Calculated properties

KMo5SeS9 (P-1), (001) surface, slab: large by RPBE -> energy of hydrogen adsorption with the revised Perdew–Burke–Ernzerhof (RPBE) functional 0.02 eV, H adsorption energy minus OH adsorption energy (RPBE) -1.17 eV
orthorhombic CaLa2SiO6 (Cmc21) by HSE06 -> net spin moment 0.00 μB/atom
orthorhombic NaAlTe2 (Fdd2), (100) facet, against: water by band alignment in G0W0 (on r²SCAN's bands) -> IP (G0W0) 6.26 eV, electron affinity χ at the G_0W_0 level 2.58 eV, height of the G0W0 conduction band minimum above the proton reduction level at pH 7 1.45 eV, OER overpotential χ(O₂) supplied by the G₀W₀ valence band edge at pH 7 1.01 eV, min(HER margin, OER margin) at pH = 7 (G0W0, lowest-energy facet) 1.01 eV
orthorhombic ZrTaO3F3 (Pnma) by r²SCAN+rVV10 -> net spin moment 0.00 μB/atom
hexagonal Ge2Nb9S6 (P-62m), (21-30) facet by PBEsol -> E_surf 1.31 J/m²
tetragonal AgCu2NbSe4 (P-42m) by r2SCAN -> atomic volume 24.8 Å³ per atom
monoclinic BiInOF4 (P21/c) by r²SCAN+rVV10 -> atomic volume 13.6 Å³ per atom
orthorhombic PoO(TeO3) (Pca21) by r²SCAN+rVV10 -> density ρ 7.39 g cm⁻³, formation energy ΔEcp relative to the most competing phases 20 meV/atom, cohesive energy 3.85 eV/atom
cubic SnGe7 (P-43m), (111) facet by r²SCAN+rVV10 -> E_surf 1.26 J/m²
monoclinic LiSr15(O2)16 (C2), (10-1) facet by r2SCAN -> E_surf 0.53 J/m²
tetragonal Pt8Zn6Te (P4/mmm) by r2SCAN -> atomic volume 15.4 Å³ per atom
CaLaAsTe (F-43m) by r²SCAN+rVV10 -> density ρ 5.15 g cm⁻³, cohesive energy 4.82 eV/atom
cubic MgS (F-43m) by r2SCAN -> shear modulus G 21 GPa, modulus of elasticity 57 GPa
tetragonal K2ThOs4Si2P2 (I4/mmm) by r2SCAN -> net spin moment 0.00 μB/atom
orthorhombic Hf3Zr5N2 (Ibam) by HSE06 -> calculated energy gap 0.00 eV
Sr2MgCl6 (P-3), ion: Mg, by: vacancy, directions: 1 by a search for hops corrected in HSE06 (with a learned potential, which alone relaxed some or all structures) -> Mg vacancy migration barrier along the lowest-energy path (HSE06) 0.63 eV
monoclinic Ti3BN (P21/m), (10-2) facet by r2SCAN -> vacuum work function 4.65 eV
orthorhombic GeNb2Mo2S8 (Cmce) by r2SCAN -> calculated energy gap 0.70 eV
rhombohedral W9C4 (R32) by r2SCAN -> formation energy 0.01 eV/atom
trigonal FeCo7Cu2Te2 (P-3m1), (0001) facet by r2SCAN -> E_surf 0.06 J/m²
La2MgSiO6 (R-3), (10-14) surface by r2SCAN -> IP 6.21 eV
Cu4O4N (P-1), (01-2) surface by r²SCAN+U+rVV10 -> E_surf 1.21 J/m²
Mg3In2Te4 (P-3m1) by r²SCAN+rVV10 -> formation energy -0.65 eV/atom
Al14As3P11 (P3), (21-30) surface by r²SCAN+rVV10 -> E_surf 1.04 J/m²
ScMo3 (P3m1), (20-21) surface by r2SCAN -> E_surf 2.49 J/m²
KBaPtBi (Ama2) by r²SCAN+rVV10 -> formation energy -0.66 eV/atom
NaBiS2 (C2/c) by r²SCAN+rVV10 -> formation energy -0.89 eV/atom
monoclinic ScGa2RhO6 (P21/m), (100) facet by r2SCAN -> IP 5.19 eV
tetragonal As2O5 (P41212) by HSE06 -> atomic volume 12.2 Å³ per atom; vs lab value: As2O5 (P212121): volume = 12.07 Å³/atom (diffraction)
monoclinic V5S8 (P2/m), no spin by r2SCAN -> atomic volume 16.2 Å³ per atom
Sc2Ti5MoN8 (C2/m) by r2SCAN -> net spin moment 0.03 μB/atom
orthorhombic Ba2ZnSF4 (Amm2) by r2SCAN -> incompressibility 62 GPa